Computed values

compound  symmetry  case  method  remark  result  measured
Ge4SSe2Te  Pm, monoclinic  -  MS2  doubtful: it includes the strain energy of another functional's geometry  formation energy -0.15 eV per atom  -
CoNiO2  R-3m, rhombohedral  biaxial ε∥ = -1.2%, (11-20) plane  SevenNet-l3i5 (machine-learned potential)  doubtful: it relaxed to a cell whose proportions differ from the given one's by over 8%  energy relative to the unstrained cell 1.998 meV/atom; mean in-plane stress, positive in tension -2.732 GPa  -
ordered Sn0.2Si0.8  Imma, orthorhombic  -  PBE  -  density 3.315 g/cm³; mean distance to the nearest neighbour 2.433 Å; lattice constant a 4.019 Å; lattice constant b 4.021 Å; lattice constant c 28.64 Å; mean distance from the Sn site to its 4 nearest neighbours 2.574 Å  -
MoSe2 (molybdenum diselenide)  -  2D slab, both in-plane lattice constants changed by +3%  GFN1-xTB (tight binding)  -  energy relative to the unstrained cell 17.31 meV/atom; mean in-plane stress, positive in tension 2.586 N/m  -
NaCl-type lanthanum antimonide  -  biaxial ε∥ = +1%, (001) plane  r2SCAN  doubtful  density of states within about 0.2 eV of the Fermi level 0.065 states/eV per atom  -
Ba2SrO3  P-3m1  -  PBE  -  lattice constant a 3.871 Å; lattice constant c 9.515 Å; density 5.518 g/cm³; mean distance to the nearest neighbour 2.723 Å; shortest distance from O to its first shell of neighbours 2.668 Å; longest distance from O to its first shell of neighbours 2.778 Å  -
N3Nb2Zr  P-3m1, trigonal  -  PBEsol  -  density of states within about 0.2 eV of the Fermi level 0.404 states/eV per atom  -
AlAsGaSb  Pmm2, orthorhombic  at the lattice parameters of GaAlPSb  PBEsol  without LO-TO splitting  highest zone-center phonon 364 cm⁻¹  -
Mo2W  Fmmm, orthorhombic  +1.5% biaxial strain in (001), no Poisson relaxation  PBE  -  mean distance to the nearest neighbour 2.759 Å; shortest distance from W to its first shell of neighbours 2.762 Å; longest distance from W to its first shell of neighbours 2.786 Å  -
Pb2Ge5C  P3m1  -  PBEsol  -  volume 23.9 Å³ per atom  -
ordered Ge0.1Si0.9  Cm, monoclinic  ε_[010] = +1%, uniaxial  GFN1-xTB (tight binding)  -  hole mass (harmonic mean over directions) 0.284 m_e; energy relative to the unstrained cell 0.828 meV/atom; uniaxial stress, positive in tension 1.182 GPa  -
WMoO6  Imma  at 1.5 GPa  PBEsol  -  volume 13.8 Å³ per atom  -
AlAsGaP  Pmm2, orthorhombic  biaxial ε∥ = -2.4%, (010) plane  PBE+D3(BJ)  -  hole mass (harmonic mean over directions) 0.236 m_e  -
O6Pb2TaY  Amm2, orthorhombic  ε_[010] = +1.5%, uniaxial  PET-OMAD-S (machine-learned potential)  -  volume 15.4 Å³ per atom  -
In3AlN4  R3m  +1.6% biaxial strain in the (0001) plane  GFN1-xTB (tight binding)  -  volume 16.4 Å³ per atom  -
Ba2O6TiZr  P4/mmm, tetragonal  +3% [110] uniaxial strain, lateral dimensions fixed  PET-MAD-S 1.6 (machine-learned potential)  -  energy relative to the unstrained cell 10.81 meV/atom; uniaxial stress, positive in tension 7.936 GPa  -
Br2CsIPb  P4/mmm, tetragonal  biaxial ε∥ = +1.6%, (100) plane  GW (G₀W₀@PBE)  -  calculated band gap 2.14 eV  -
zincblende boron phosphide  -  ε_[110] = -3%, uniaxial  PBE+D3(BJ)  -  volume 11.4 Å³ per atom  unstrained BP (F-43m): volume = 11.68 Å³/atom (diffraction)
EuO6SrTi2  I-42m, tetragonal  biaxial ε∥ = +2%, (100) plane  PBEsol  -  magnetic moment 0.68 μB per atom  -
AlGa2In2P5  F222, orthorhombic  -  HSE06  -  calculated band gap 2.23 eV  -
Nb3S4  P63/m  -  revPBE  doubtful: it includes the strain energy of another functional's geometry  formation energy -1.07 eV per atom  -
MoNbS2Se2  P-6m2, hexagonal  -  rev-vdW-DF2  -  volume 19.8 Å³ per atom  -
Cd2SSe  Pm  -  Stillinger-Weber (force field)  -  volume 26.2 Å³ per atom  -
GeWO5  Amm2  -  PBE  -  density of states within about 0.2 eV of the Fermi level 0.121 states/eV per atom  -